First-principles data

Within GGA-PBE, a neutral N vacancy in MoN in P63/mmc (32-atom cell, N-rich) is found to have a formation energy of 1.23 eV. Within GGA-PBE, a neutral vacant S site in trigonal Hf2P2S in No. 164 (30-atom host supercell) is found to have a mean outward shift of the defect site's first shell of neighbours of 0.173 Å and a largest shift of a host atom of 0.266 Å. Ga at the Si position (site 4 of 5) in monoclinic GeSi5N8 in No. 6 (site fraction 1/10) was studied in GGA-PBEsol, where its substitution energy equals 3.76 eV. tetragonal SrCaZrRuO6 in No. 82 was studied in HSE, where its calculated band gap equals 0.00 eV. Within MACE-MPA-0 (machine-learned potential), tetragonal Pb3SnTe3S in No. 123 is found to have a volume of 33.1 Å³ per atom. monoclinic ZrSnS4 in No. 12 was studied in LDA, where its volume equals 21.4 Å³ per atom. Ga substituting for In in chalcopyrite CuInSe2 in I-42d (1 in 8) was studied in LDA (remark: doubtful: it includes the strain energy of another functional's geometry), where its substitution energy equals -0.12 eV. Within vdW-DF-cx, neutral Te on the Cd site in cubic Cd4TeSe3 in No. 215 (32-atom host supercell) is found to have a calculated widest gap near the Fermi level of 0.407 eV and a calculated gap between filled and empty levels of 0.231 eV. the (111) cubic IrSi2 surface in No. 225 (16.4-Å-thick slab) was studied in LDA (remark: doubtful: it includes the strain energy of another functional's geometry), where its surface energy equals 1.27 J/m². Within GGA-PBEsol, ScHfFe4 in F-43m is found to have a density of states within about 0.4 eV of the Fermi level of 0.841 states/eV per atom, a spin polarisation near the Fermi level of 2.26 % and a largest spin moment on one atom of 1.667 μB. NaLiTaNbO6 in R3 was studied in GGA-PBEsol, where its mean electron effective mass equals 1.04 electron masses. Within PBE0@PBE, the (010) orthorhombic Ga2AlSb3 surface in No. 44 (19.5-Å-thick slab) is found to have a calculated smallest direct gap of 2.176 eV. L10 TiGa was studied in LDA, where its density of states within about 0.4 eV of the Fermi level equals 0.702 states/eV per atom. Within r²SCAN, the (11-20) trigonal InGaNAs surface in No. 156 (7.4-Å-thick slab) is found to have an electron affinity of 4.51 eV. Within PBE+D3, the (111) bcc gold surface (3.7-Å-thick slab) (remark: doubtful: it includes the strain energy of another functional's geometry) is found to have a surface energy of 1.65 J/m². In experiments on Au (Fm-3m), the mean surface energy is 1.35 J/m² (solid-vapor interface). tetragonal Zr2GeSiO8 in No. 82 was studied in MACE-MPA-0 (machine-learned potential), where its volume equals 10.6 Å³ per atom. rutile hafnium(IV) oxide was studied in r²SCAN (remark: doubtful: it includes the strain energy of another functional's geometry), where its formation energy equals -3.89 eV per atom. Experimentally, HfO2 (monoclinic, P21/c) has a formation enthalpy of -1144.7 kJ/mol (298 K). Within PBEsol+U, the (0001) ilmenite nickel titanium trioxide surface in No. 148 (9.2-Å-thick slab) is found to have a net magnetic moment of 0.40 μB per atom. the (100) rutile titanium(IV) oxide surface in No. 136 (7.0-Å-thick slab) was studied in WC, where its ionization potential equals 7.78 eV. In experiments on TiO2 (P42/mnm), the ionisation energy is 8 eV ((110) face). The (11-20) surface of Ag2In in R3m (7.6 Å film) was studied in LDA, where its calculated band gap equals 0.00 eV. rhombohedral LaAsI6 in No. 146 was studied in LDA, where its volume equals 39.6 Å³ per atom. cubic In4CN3 in No. 221 was studied in GGA-PBEsol, where its volume equals 12.8 Å³ per atom. AlB2P3 in I-4m2 was studied in r²SCAN+rVV10, where its hole mass (harmonic mean over directions) equals 0.310 m_e. The (110) surface of IrCoAl2 in Fm-3m (4.1 Å film) was studied in GGA-PBEsol, where its mean distance to the nearest neighbour equals 2.516 Å, its distance between the film's outermost nuclei equals 2.221 Å and its shortest distance between two atoms equals 2.511 Å. Within rev-vdW-DF2, a sheet of PbBr2 in Pnma (1 layer) (remark: doubtful) is found to have a hole mass (harmonic mean over directions) of 2.088 m_e. Within WC, the (11-20) trigonal Si2CGe surface in No. 156 (3.4-Å-thick slab) is found to have a density of states within about 0.2 eV of the Fermi level of 0.131 states/eV per atom. triclinic In2Ga6P6SbAs in No. 1 was studied in GGA-PBEsol, where its formation energy equals -0.28 eV per atom. Within MACE-MPA-0+D3(BJ) (machine-learned potential), fergusonite LaNbO4 in C2/c is found to have a volume of 14.0 Å³ per atom. When it is measured, the volume is 13.95 Å³/atom (diffraction). rhombohedral Sc2AlGaO6 in No. 146 was studied in GGA-PBEsol (remark: doubtful), where its hole mass (harmonic mean over directions) equals 2.007 m_e. Within HSE06@PBE, Sn2GeSiO8 in C2 is found to have a calculated band gap of 4.48 eV. A neutral In vacancy in luzonite-type In3GaAs4 in P-43m (32-atom cell) was studied in HSE03, where its largest spin moment on one atom equals 0.218 μB. the (100) tetragonal Sr2TiSnO6 surface in No. 127 (11.3-Å-thick slab) was studied in optB88-vdW, where its electron affinity equals 3.87 eV.